DFT results

With HSE06+D3, we obtain for alpha-tetrafluoromethane (C2/c, no. 15) (P = 1 GPa) a volume per atom of 12 Å³/atom. As measured, CF4 (C2/c) at ambient pressure has a volume of 13.28 Å³/atom (diffraction).

Calculations on AlZnZr2 (Pmmm, no. 47) with HSE06 yield a volume per atom of 19 Å³/atom.

With PBEsol, we obtain for BiTaLi6O8 (Fmm2, no. 42) (ε_[010] = -3%, uniaxial) a volume per atom of 10 Å³/atom.

Calculations on ScBr2I (C2/m, no. 12) with r²SCAN+D3(BJ) yield a volume per atom of 33 Å³/atom.

With r²SCAN, we obtain for MgTi4SiC2 (P-6m2, no. 187) a volume per atom of 14 Å³/atom.

Calculations on SrLi2Pd (Cmcm) with SOGGA yield a volume per atom of 23 Å³/atom.

Calculations on Bi2O3 (P31c) (-1.2% biaxial strain in the (0001) plane) with r²SCAN yield a volume per atom of 16 Å³/atom. Measurements on unstrained Bi2O3 (P-421c) find a volume of 16.91 Å³/atom (diffraction).

With PBEsol, we obtain for SnHgAu2S2Te2 (Fmm2, no. 42) a volume per atom of 28 Å³/atom.

Calculations on In4Al2Ca3 (C2/m, no. 12) with PBEsol yield a volume per atom of 25 Å³/atom.

With HISS, we obtain for Hf2CAs (P6_3/mmc, no. 194) ((0001)-plane biaxial strain: +2%) a volume per atom of 16 Å³/atom.

With r²SCAN, we obtain for Al5Ni2Ti (Cm, no. 8) a volume per atom of 14 Å³/atom.

Calculations on Ti5Ni6Cu (Immm) with MACE-MPA-0 (machine-learned potential) yield a volume per atom of 13 Å³/atom.

Calculations on Sn2HgNa6 (C2/m, no. 12) with r²SCAN yield a volume per atom of 29 Å³/atom.

Calculations on Al2TeS4 (C2/m, no. 12) with BEEF-vdW yield a volume per atom of 26 Å³/atom.

Calculations on Cu3AsSe4 (I-42m) (+1.5% biaxial strain in the (110) plane) with MACE-MPA-0 (machine-learned potential) yield a volume per atom of 23 Å³/atom.

With SCAN+rVV10, we obtain for LaReIn5 (P4/mmm) a volume per atom of 24 Å³/atom.

Calculations on Sn2YLaSb2O12 (P31m, no. 157) with PBEsol yield a volume per atom of 14 Å³/atom.

With LDA, we obtain for PtNbSe2Te2 (P-3m1, no. 164) a volume per atom of 22 Å³/atom.

Calculations on copper germanium sulfide (Imm2, no. 44) with MS-PBEl yield a volume per atom of 19 Å³/atom.

With SCAN, we obtain for Mg7Ga (P-6m2) a volume per atom of 21 Å³/atom.

Calculations on chalcopyrite cadmium silicon arsenide (ε_[001] = +2%, uniaxial) with PBEsol yield a volume per atom of 24 Å³/atom.

Calculations on TlSe-type GaInTe2 (I4/mcm, no. 140) with MACE-MPA-0 (machine-learned potential) yield a volume per atom of 31 Å³/atom.

With r²SCAN, we obtain for Al2CrNb3C2 (P3m1, no. 156) a volume per atom of 14 Å³/atom.

With PBEsol, we obtain for NaNi2In2 (C2/m) a volume per atom of 19 Å³/atom.

Calculations on ZnPb4S4Se (R3m, no. 160) with SevenNet-0 (machine-learned potential) yield a volume per atom of 32 Å³/atom.

With PBEsol, we obtain for K4RbCsCl6 (C2/m, no. 12) a volume per atom of 33 Å³/atom.

Calculations on A15 V3Ge (Pm-3n, no. 223) (ε_[110] = +1.5%, uniaxial) with HSE06 (remark: doubtful: the cells may differ in a second way, such as a distortion that only some of them made, so their differences needn't come from the stated change) yield a volume per atom of 13 Å³/atom. In the lab, unstrained V3Ge (Pm-3n) shows a volume of 13.65 Å³/atom (diffraction).

With PBEsol, we obtain for rock-salt vanadium mononitride (Fm-3m, no. 225) a volume per atom of 8 Å³/atom. Measurements on VN (Fm-3m) find a volume of 8.77 Å³/atom (diffraction).

With HSE06, we obtain for HgCd5S3TeSe2 (Cm, no. 8) ((001)-plane biaxial strain: -2.4%) a volume per atom of 28 Å³/atom.

Calculations on Pt2PbSi2 (P63/mmc) with PBEsol yield a volume per atom of 18 Å³/atom.

With LDA, we obtain for InAlP2 (P3m1) a volume per atom of 22 Å³/atom.

Calculations on Ba3CaHf2O8 (P-3m1) with PBEsol yield a volume per atom of 18 Å³/atom.